Calculated properties

formula; symmetry; system; functional; remark; result; experiment
ScIn₂GaO₆; R3, #146; -1.2% biaxial strain in the (0001) plane; SevenNet-l3i5 (machine-learned potential); -; "E(ε) − E(0) 3.561 meV atom⁻¹; average of the two in-plane principal stresses (tension taken as positive) -3.933 GPa"; -
CdHfAs₂; R3m, #160; at 1 GPa; PBE; -; cell volume per atom 28.0 Å³/atom; -
PdCrO₂; R-3m, #166; -; PBE; not the ground state; magnetic moment 0.72 μ_B/atom; -
WMo₃S₈; Imm2, #44; -3% uniaxial strain along [001], other dimensions held; r2SCAN+D3(BJ); -; "E(ε) − E(0) 13.02 meV atom⁻¹; uniaxial stress σ (positive in tension) -7.858 GPa"; -
w-boron nitride; -; -; HSE06; -; calculated band gap 6.54 eV; BN (h-BN, P63/mmc): band gap = 6.1 eV
pyrargyrite Ag3SbS3; R3c; +2.4% biaxial strain in the (0001) plane; LDA; -; cell volume per atom 20.5 Å³/atom; unstrained Ag3SbS3 (R3c): volume = 21.91 Å³/atom (diffraction)
PbSi₄CGe₄; R3m, #160; -; PET-MAD-S 1.6 (machine-learned potential); -; "elastic stiffness coefficient c44 7.26 GPa; Poisson's ratio (Voigt–Reuss–Hill average) 0.328"; -
PbFCl-type BaFCl; -; at 1 GPa; rSCAN; -; electron effective mass m* 0.54 m₀; -
ZnAl2O4 spinel; Fd-3m; +2.4% biaxial strain in the (001) plane; r2SCAN; doubtful; hole effective mass (harmonic mean over directions) 1.197 m₀; -
Ge₂N₂O; Cmc2₁, #36; -; PBE+rVV10L; -; calculated band gap 2.64 eV; -
wurtzite aluminum nitride; P6₃mc, #186; +1.5% biaxial strain in the (0001) plane; AM05; -; "E(ε) − E(0) 6.303 meV atom⁻¹; average of the two in-plane principal stresses (tension taken as positive) 6.296 GPa"; -
Ca3SnNb2O9; P-3m1; -; SevenNet-l3i5 (machine-learned potential); -; min. optical phonon freq. at Γ (imag. as negative) -214.0 cm^-1; -
calcite-type aluminum orthoborate; -; -; PBEsol; -; "min. optical phonon freq. at Γ (imag. as negative) 314.1 cm^-1; mean electronic dielectric constant ε_∞ 3.250; static refractive index n(0) averaged over directions 1.803; optical anisotropy Δn (n_e − n_o) -0.081"; -
CdZnTe₂; P-4m2, #115; +2.4% biaxial strain in the (110) plane; PBEsol; -; "unit cell dimension a 4.412 Å; lattice parameter c 6.466 Å; crystal density 5.721 g cm⁻³; mean NN distance 2.699 Å; smallest first-neighbour distance of cadmium 2.812 Å; longest Cd–neighbour distance in the first coordination sphere 2.812 Å"; -
CuAuO₂; R-3m, #166; -; PBEsol; doubtful; cell volume per atom 11.7 Å³/atom; -
NiAs-type molybdenum mononitride; -; -; vdW-DF2; -; density of states N(E) averaged over approximately E_F ± 0.2 eV 0.473 states/eV per atom; -